{"formula": "lithium metagermanate", "sg": "Cmc2₁", "expt.": "volume 10.66 Å³/atom (diffraction)", "xc": "DFT (PBEsol)", "volume [Å³/atom]": 10.6}
{"formula": "Bi₂GeSnTe₅", "sg": "R3m", "case": "-1.2% isotropic strain within the (0001) plane", "xc": "rev-vdW-DF2", "strain normal to the (0001) plane [%]": 1.096}
{"formula": "Cd₃Tl", "sg": "R3̄m", "xc": "DFT (PBE)", "remark": "doubtful", "mean distance to the nearest neighbour [Å]": 3.171, "lattice constant a [Å]": 3.345, "lattice constant c [Å]": 31.04}
{"formula": "In₂SSe", "sg": "P3̄m1", "case": "+1% isotropic strain within the (0001) plane", "xc": "PBE+D3(BJ)", "calculated band gap [eV]": 0.41}
{"formula": "N₂NbTa", "sg": "Pmm2", "xc": "PET-OMAD-S (machine-learned potential)", "volume [Å³/atom]": 10.7}
{"formula": "AlB2-type scandium diboride", "case": "-1% strain applied along the [112̄0] axis", "xc": "DFT-LDA", "density of states within about 0.2 eV of the Fermi level [states/eV per atom]": 0.312, "mean Fermi velocity [10⁵ m/s]": 5.991}
{"formula": "GeRb₄S₄", "sg": "P4̄3m", "xc": "PBE+D3(BJ)", "calculated band gap [eV]": 2.30}
{"formula": "Co₄GeSi₃", "sg": "R3", "case": "-1% strain applied along the [112̄0] axis", "xc": "r2SCAN meta-GGA", "mean transverse strain [%]": 0.281}
{"formula": "CoNi4Si10", "sg": "R-3m", "xc": "DFT (PBE)", "volume [Å³/atom]": 13.3}
{"formula": "O3-type sodium chromite", "case": "uniaxial [11̄00] strain of -3%, laterally clamped", "xc": "MACE-MPA-0+D3(BJ) (machine-learned potential)", "remark": "not the ground state; without LO-TO splitting", "highest zone-center phonon frequency [cm-1]": 542}
{"formula": "Al₂Mg₃O₈Sn", "sg": "Cm", "xc": "r2SCAN meta-GGA", "remark": "doubtful", "hole mass (harmonic mean over directions) [m_e]": 3.091}
{"formula": "Ge4SSeTe2", "sg": "Pm", "case": "at 3 GPa", "xc": "rev-vdW-DF2", "calculated band gap [eV]": 0.00}
{"formula": "AlC₄GeTa₆", "sg": "P6̄m2", "xc": "PBEsol+SOC", "remark": "doubtful: it includes the strain energy of another functional's geometry", "formation energy [eV/atom]": -0.61}
{"formula": "CuNi", "sg": "I4₁/amd", "case": "+1.5% isotropic strain within the (001) plane", "xc": "WC", "remark": "doubtful: it includes the strain energy of another functional's geometry", "energy relative to the unstrained cell [meV/atom]": 6.274}
{"formula": "Mg₅O₆Zn", "sg": "C2/m", "case": "-2.4% strain applied along the [100] axis", "xc": "CHGNet 0.3.0 (machine-learned potential)", "volume [Å³/atom]": 9.6}
{"formula": "2H-zinc sulfide", "case": "-2% isotropic strain within the (0001) plane", "expt.": "unstrained ZnS (P63mc): volume 19.81 Å³/atom (diffraction)", "xc": "PET-MAD-S 1.6 (machine-learned potential)", "volume [Å³/atom]": 19.1}
{"formula": "CdTe₂Zn", "sg": "R3̄m", "xc": "DFT (PBEsol)", "density of states within about 0.2 eV of the Fermi level [states/eV per atom]": 0.458, "mean Fermi velocity [10⁵ m/s]": 5.902}
{"formula": "D019 AlZr₃", "expt.": "AlZr3 (Pm-3m): density 5.971 g/cm³ (X-ray density)", "xc": "r2SCAN meta-GGA", "density [g/cm³]": 5.923, "mean distance to the nearest neighbour [Å]": 3.015, "lattice constant a [Å]": 6.203, "lattice constant c [Å]": 5.059, "mean distance from the Al site to its 12 nearest neighbours [Å]": 3.084}
{"formula": "O₄SiSn", "sg": "P4̄2₁m", "xc": "MACE-MPA-0 (machine-learned potential)", "volume [Å³/atom]": 10.2}
{"formula": "Ge₂SSe", "case": "two-dimensional crystal, -1% in-plane biaxial strain", "xc": "r2SCAN meta-GGA", "remark": "doubtful: it relaxed to a cell whose proportions differ from the given one's by over 8%", "electron affinity [eV]": 3.34}
{"formula": "Bi₂Ga₄PSb", "sg": "I4̄2m", "xc": "r2SCAN+rVV10", "volume [Å³/atom]": 27.5}
{"formula": "NaO₄W₂", "sg": "Fd3̄m", "xc": "MS2", "remark": "doubtful: the cells may be in different spin or electronic states, so their differences needn't come from the stated change", "density of states within about 0.4 eV of the Fermi level [states/eV per atom]": 0.670}
{"formula": "cubic perovskite potassium nickel trifluoride", "sg": "Pm3̄m", "case": "+1.5% isotropic strain within the (001) plane", "expt.": "unstrained KNiF3 (cubic, Pm-3m): ordered moment 2.2 μB (for Ni, 4.2 K)", "xc": "HSE06 hybrid DFT", "largest spin moment on one atom [μB]": 1.755}
{"formula": "AlIn₂Sb₃", "sg": "Imm2", "xc": "r2SCAN meta-GGA", "volume [Å³/atom]": 33.2}